Simulation summary

formula, symmetry, case, method, remark, computed smallest direct gap [eV], measured
orthorhombic Bi₂O₃, Fdd2, -, GLLB-SC, -, 3.437, "Bi2O3 (β, tetragonal, P-421c): band gap = 2.58 eV"
cubic Ba₂O₆PbSn, Fm-3m, -, HSE, -, 0.358, -
trigonal ordered Sc₀.₂₅In₀.₂₅Al₀.₅N, P3m1, under an applied pressure of 4.5 GPa, GGA-PBE, -, 1.673, -
orthorhombic Bi₂HfO₆Pb, Pmm2, -, GGA-PBEsol, -, 0.995, -
SnGeTe2, R-3m, -, HSE06@PBE, -, 0.406, -
monoclinic ordered In₀.₇₅Ga₀.₂₅Te₀.₂₅Se₀.₇₅, Pm, -0.75% (001) biaxial strain, PBE0@PBE, -, 1.696, -
monoclinic Hf₂Li₆O₇, C2/c, +2.4% [100] uniaxial strain, HSE06@PBE, -, 5.860, -
trigonal Ba₂OSe, P3m1, same cell size and shape as Ba₂OTe, HSE, -, 2.655, -
orthorhombic MgTe₃Zn₂, Imm2, "+3% (001) biaxial strain, out-of-plane dimension fixed", HSE06+D3(BJ)-ATM, -, 2.161, -
orthorhombic Al₃B₅N₈, Pmm2, under an applied pressure of 2 GPa, HSE06@PBE, -, 4.936, -
fluorite O₂Ti, Fm-3m, -, GFN1-xTB (tight binding), -, 0.562, "O2Ti (anatase, I41/amd): smallest direct gap = 3.5 eV"
ferroelectric LiNbO₃, -, R3c starting geometry, HSE06@PBE, -, 5.516, "smallest direct gap = 4.3 eV (single crystal, 298 K, direct transition)"
rhombohedral NNaO₃, R32, shear strain of +4.5% between the [1-100] and [0001] directions, GW (G0W0 from PBE), -, 7.829, -
MgZn5O6, Cm, +0.8% biaxial strain in the (001) plane, GGA-PBE, -, 1.056, -
rhombohedral ordered Cd₀.₅Zn₀.₅Se, R3m, "+3% (0001) biaxial strain, out-of-plane dimension fixed", RPBE, -, 0.589, "unstrained Cd0.5Zn0.5Se (alloy, F-43m): band gap = 2.1 eV (experimental value quoted from Adachi's 2009 compilation)"
monoclinic ordered Sn₀.₁₂₅Si₀.₈₇₅C, Pm, -, HSE06@PBE, -, 2.514, -
PbFCl-type BaClF, -, -, revPBE+D3(BJ)+SOC, -, 5.561, -
B3NP2, Imm2, -, GGA-PBEsol, -, 0.892, -
monoclinic ordered Ge₁.₅Si₁.₅N₄, C2, -, HSE06@PBE, -, 4.595, -
rhombohedral ordered W₀.₅Mo₀.₅S₂, R3m, +1.5% (0001) biaxial strain, GFN1-xTB (tight binding), doubtful: it relaxed to a cell whose proportions differ from the given one's by over 8%, 1.029, "unstrained W0.5Mo0.5S2 (alloy, P63/mmc): smallest direct gap = 1.92 eV (80 K, reflectance)"
cubic ordered Cd₂Sn₀.₅Si₀.₅O₄, F-43m, -, LAK, -, 1.217, -
tetragonal ordered Sn₀.₂Si₀.₈C, I-4m2, -, LDA, -, 1.176, -
GeS, Cmcm, -, HSE06@PBE, -, 1.414, "GeS (Pnma): smallest direct gap = 1.6 eV (single crystal, room-temperature absorption)"
tetragonal perovskite O₃SrZr, -, -1.2% (001) biaxial strain, GGA-PBEsol, -, 3.712, -